Simulation summary

- Ca5P8 (C2/m, monoclinic), La dopant on a Ca site (La_{Ca}) (site 1 of 3), substituted fraction x = 1/10: LDA computed max. energy gap near EF 0.910 eV, computed E_LUMO − E_HOMO 0.000 eV
- Bi2AgLiSe4 (P2/m, monoclinic): HSE06 computed max. energy gap near EF 0.860 eV, computed E_LUMO − E_HOMO 0.860 eV
- molybdenite (moly disulfide) (P6_3/mmc, hexagonal), Si dopant on a Mo site (Si_{Mo}), substituted fraction x = 1/8: DD-RSH-CAM computed max. energy gap near EF 0.687 eV
- TiSiC2 (P6_3mc, hexagonal), vanadium dopant on a Ti site, substituted fraction x = 1/8: PBEsol computed max. energy gap near EF 0.987 eV, computed E_LUMO − E_HOMO 0.000 eV
- IrP2 (iridium diphosphide) (P2_1/c, monoclinic), Sb dopant on a P site (Sb_{P}) (site 2 of 2), doped with 12.5% antimony: r2SCANh computed max. energy gap near EF 0.896 eV, computed E_LUMO − E_HOMO 0.896 eV; vs observed: undoped IrP2 (P21/c): optical gap 1.1 eV (300 K, direct)
- K4BeP2 (R-3m), As substituting for P, 1 in 14: HSE06 computed max. energy gap near EF 1.785 eV, computed E_LUMO − E_HOMO 1.785 eV
- Cd4S3Se (P-4m2, tetragonal), N dopant on a S site (N_{S}) (site 1 of 2), substituted fraction x = 1/12: PBEsol computed max. energy gap near EF 0.689 eV, computed E_LUMO − E_HOMO 0.000 eV
- NiTa2O6 (P42/mnm), Co substituting for Ni, 1 in 4: BEEF-vdW (remark: doubtful: the moment doesn't fit the electron count, so bands are partly filled on this k-mesh) computed max. energy gap near EF 0.302 eV, computed E_LUMO − E_HOMO 0.000 eV
- CoFCl, neutral Cl vacancy (V_{Cl}) in a sheet, periodic cell with 36 atoms: HISS computed max. energy gap near EF 0.903 eV, computed E_LUMO − E_HOMO 0.831 eV, net spin magnetic moment per cell 35 μB, largest local spin magnetic moment μ_spin 2.683 μB
- GaCsS3 (P2_1/c, monoclinic): LDA computed max. energy gap near EF 2.317 eV, computed E_LUMO − E_HOMO 2.317 eV; vs observed: optical gap 2.78 eV (at an unstated temperature, by diffuse reflectance spectroscopy, on a powder)
- CaI2 (calcium diiodide), Se dopant on an I site (Se_{I}) in a sheet, substituted fraction x = 1/24: PBEsol computed max. energy gap near EF 3.109 eV, computed E_LUMO − E_HOMO 0.502 eV
- HgZnSSe (P2221), Te substituting for Se, 25% Te: DD-RSH-CAM computed max. energy gap near EF 1.171 eV, computed E_LUMO − E_HOMO 1.171 eV
- VNCl4 (P-1): DD-r2SCANH computed max. energy gap near EF 3.586 eV, computed E_LUMO − E_HOMO 3.586 eV
- InN (F-43m), Zr substituting for In, 6.25% Zr: HSE06 computed max. energy gap near EF 0.687 eV, computed E_LUMO − E_HOMO 0.000 eV; vs observed: undoped InN (zincblende, F-43m): band gap 0.61 eV (direct)
- HgCd2MgTe4 (I-42m, tetragonal), Ga dopant on a Hg site (Ga_{Hg}), substituted fraction x = 1/4: HSE06 (remark: doubtful) computed max. energy gap near EF 1.113 eV, net spin magnetic moment per cell 0.500 μB, largest local spin magnetic moment μ_spin 0.135 μB
- GaInN2 (P-4m2, tetragonal): HSE06 computed max. energy gap near EF 1.380 eV, computed E_LUMO − E_HOMO 1.380 eV; vs observed: In0.5Ga0.5N (alloy, wurtzite, P63mc): band gap 1.75 eV (film, 295 K, optical absorption)
- WCaSr2N4 (Pmn2_1, orthorhombic), neutral Sr on the Ca site (Sr_{Ca}), periodic cell with 32 atoms: HISS computed max. energy gap near EF 3.647 eV, computed E_LUMO − E_HOMO 3.647 eV
- zircon (ZrSiO4), Li dopant on a Si site (Li_{Si}), substituted fraction x = 1/6: r2SCAN0 computed max. energy gap near EF 3.769 eV, computed E_LUMO − E_HOMO 0.000 eV, net spin magnetic moment per cell 3 μB, largest local spin magnetic moment μ_spin 0.577 μB; vs observed: undoped ZrSiO4 (I41/amd): band gap 7.1 eV (estimate from synchrotron-excited luminescence spectra)
- Bi2O2BrI, neutral I-on-Br antisite in a sheet, 24-atom cell: HSEsol computed max. energy gap near EF 2.211 eV, computed E_LUMO − E_HOMO 2.211 eV
- Al7As3Sb4 (R3m), P substituting for As (site 2 of 3), 1 in 12: mTASK computed max. energy gap near EF 1.714 eV, computed E_LUMO − E_HOMO 1.714 eV
- rutile titanium(IV) oxide: r2SCAN50 computed max. energy gap near EF 6.989 eV, computed E_LUMO − E_HOMO 6.989 eV; vs observed: band gap 3.1 eV (rutile, nominal reported gap)
- W5S7Se3 (Cm), Br substituting for Se (site 3 of 3), 1 in 9: r2SCAN+D3(BJ) computed max. energy gap near EF 0.977 eV, computed E_LUMO − E_HOMO 0.000 eV; vs observed: WS1.4Se0.6 (alloy, P63/mmc): optical gap 1.81 eV (1 layer, micro-photoluminescence peak)
- kyanite (Al2SiO5), Mo dopant on a Si site (Mo_{Si}) (site 2 of 2), substituted fraction x = 1/4: DSH computed max. energy gap near EF 5.696 eV, computed E_LUMO − E_HOMO 5.696 eV, net spin magnetic moment per cell 2 μB, largest local spin magnetic moment μ_spin 1.156 μB; vs observed: undoped Al2SiO5 (kyanite, P-1): band gap 9.4 eV (300 K, normal-incidence specular reflectance)
- SnCoF6 (R-3, rhombohedral): PBEsol (remark: doubtful) computed max. energy gap near EF 0.958 eV